When ordered Mg0.5Zn0.5Se (space group P3m1) is calculated with MACE-MPA-0+D3(BJ) (machine-learned potential), the volume is 24.5 Å³ per atom.

When InAl2N3 (space group Cmc21) is calculated with PET-OMAD-S+D3(BJ) (machine-learned potential), the volume is 11.7 Å³ per atom.

We ran PET-OMat-S (machine-learned potential) on CuCoMnNi (space group P4mm) and found that its volume is 11.5 Å³ per atom.

In the lab, Sb2AsS2 (C2/m) shows a volume of 24.04 Å³/atom (diffraction). We ran MACE-MPA-0 (machine-learned potential) on Sb2AsS2 (space group C2/m) (remark: doubtful: it relaxed to a cell whose proportions differ from the given one's by over 8%) and found that its volume is 26.7 Å³ per atom.

When zirconium diselenide (space group P21/c) is calculated with PBEsol, the volume is 22.7 Å³ per atom.

When Mg2CdZn2CuO6 (space group Cm) is calculated with MACE-MPA-0 (machine-learned potential), the volume is 12.9 Å³ per atom.

We ran PBEsol on ordered In0.5Al0.5As0.25Sb0.75 (space group Amm2) and found that its volume is 30.2 Å³ per atom.

We ran PET-OMat-S (machine-learned potential) on NbNiAl2 (space group I-4m2) and found that its volume is 14.8 Å³ per atom.

We ran EAM (force field) on PtAu5 (space group C2/m) and found that its volume is 17.7 Å³ per atom.

We ran PBEsol on ordered PdTe0.5Se0.5S (space group Pc) and found that its volume is 21.1 Å³ per atom.

We ran PBE on Zr4O4Te3S (space group R3) and found that its volume is 18.1 Å³ per atom.

When ordered InTe0.5Se0.5 (space group R3m) is calculated with r2SCAN+D3(BJ), the volume is 32.6 Å³ per atom.

When Y3FeCu (space group P63/m) is calculated with PBEsol, the volume is 22.0 Å³ per atom.

When Mg2Ni (P6222) is measured, the volume is 17.25 Å³/atom (diffraction). When Mg2Ni (space group I4/mcm) is calculated with LDA, the volume is 16.1 Å³ per atom.

When B3 beryllium sulphide is calculated with r2SCAN, the volume is 14.5 Å³ per atom.

We ran r2SCAN on ordered Sn0.25Si0.75 (space group Fmm2) and found that its volume is 24.7 Å³ per atom.